DFT results

Q: What does r²SCAN give for Cs4Na2Tl2Pb7 [C2]?
A: The calculated band-gap energy is 0.99 eV.

Task: estimate the HSE06 result for CuZnAl4Sb5 [I-4].
Answer: calculated band-gap energy 0.75 eV

Task: estimate the HSE06 result for LiNbO3-type PbZnO3.
Answer: calculated band-gap energy 1.18 eV

In the lab, B2O3 (amorphous) shows an optical gap of 7.2 eV.
Q: What does DD-r2SCANH give for beta-boron oxide?
A: The calculated band-gap energy is 12.79 eV.

Task: estimate the r2SCAN+rVV10 result for CsZnPdF5 [Imma].
Answer: calculated band-gap energy 0.97 eV

Q: What does GW (G0W0 from HSE06) give for Rb3AuSn2O3 [P-3m1] (start: HSE06)?
A: The calculated band-gap energy is 2.65 eV.

Q: What does HSE06 give for RbBS2 [R-3c]?
A: The calculated band-gap energy is 3.86 eV.

Task: estimate the HSE06 result for Cs2PtTe2 [Cmcm].
Answer: calculated band-gap energy 0.94 eV

Experiment gives HgCl (I4/mmm) a band gap of 3.5 eV.
Task: estimate the GW (G0W0 from r2SCAN) result for calomel (mercurous chloride) (start: r²SCAN).
Answer: calculated band-gap energy 3.98 eV

Q: What does HSE06 give for Na4HgP2 [R-3m]?
A: The calculated band-gap energy is 1.58 eV.

Task: estimate the HSE06 result for TlRhZrS4 [C2/c].
Answer: calculated band-gap energy 1.45 eV

Task: estimate the HSE06 result for Na2TiWO4 [Pmma].
Answer: calculated band-gap energy 1.88 eV

Task: estimate the r2SCAN+rVV10 result for LiMg2InTe4 [Pmn2_1].
Answer: calculated band-gap energy 2.18 eV

Task: estimate the HSE06 result for Na3AcO3 [Pm-3m].
Answer: calculated band-gap energy 1.72 eV

Task: estimate the r2SCAN+U result for LiCo2O4 [P2/c].
Answer: calculated band-gap energy 1.45 eV

Experiment gives TaRuSi (Ima2) a band gap of 0 eV (a metal, no gap).
Task: estimate the PBE result for TaRuSi [Ima2].
Answer: calculated band-gap energy 0.00 eV

Q: What does r2SCAN+rVV10 give for K2PdSb2 [Cmcm]?
A: The calculated band-gap energy is 0.85 eV.

Task: estimate the HSE06 result for Tl4SnSe3S [Cc].
Answer: calculated band-gap energy 1.70 eV

Task: estimate the r²SCAN result for LiLaO2 [P2_1/c].
Answer: calculated band-gap energy 4.25 eV

Task: estimate the r²SCAN result for Gd2Ir2CuSi3 [Amm2].
Answer: calculated band-gap energy 0.00 eV

Task: estimate the HSE06 result for RbCu4Cl5 [I-4].
Answer: calculated band-gap energy 2.73 eV

Q: What does r2SCAN+U+rVV10 give for Ti2SeBr4 [Imm2]?
A: The calculated band-gap energy is 1.14 eV.

Measurements on BeSe (adamantine, F-43m) find a band gap of 4.3 eV (300 K).
Task: estimate the HSEsol result for BeSe [P63mc].
Answer: calculated band-gap energy 3.77 eV

Q: What does HSE06 give for NaYF4 (sodium yttrium fluoride) [I4_1/amd]?
A: The calculated band-gap energy is 9.31 eV.

Q: What does r²SCAN give for PrPd3Te4 [Pm-3n] (remark: 4f levels left out)?
A: The calculated band-gap energy is 0.00 eV.

Task: estimate the HSE06 result for Cs3Sb7 [P2_1].
Answer: calculated band-gap energy 1.33 eV

Experimentally, CdBr2 (R-3m) has a band gap of 4.5 eV.
Task: estimate the HSE06 result for CdCl2-type cadmium bromide [R-3m].
Answer: calculated band-gap energy 4.02 eV

Q: What does PBE give for PbFeO2F [P4mm]?
A: The calculated band-gap energy is 0.85 eV.

Q: What does r²SCAN give for Ruddlesden-Popper Sr3Fe2O7?
A: The calculated band-gap energy is 0.00 eV.

Q: What does HSE06 give for KBiTc2O6 [R3]?
A: The calculated band-gap energy is 2.22 eV.

Q: What does HSEsol give for FrTlLu2Se4 [P2/m]?
A: The calculated band-gap energy is 1.98 eV.

Q: What does HSE06 give for CaPb2Te3 [R-3c]?
A: The calculated band-gap energy is 1.07 eV.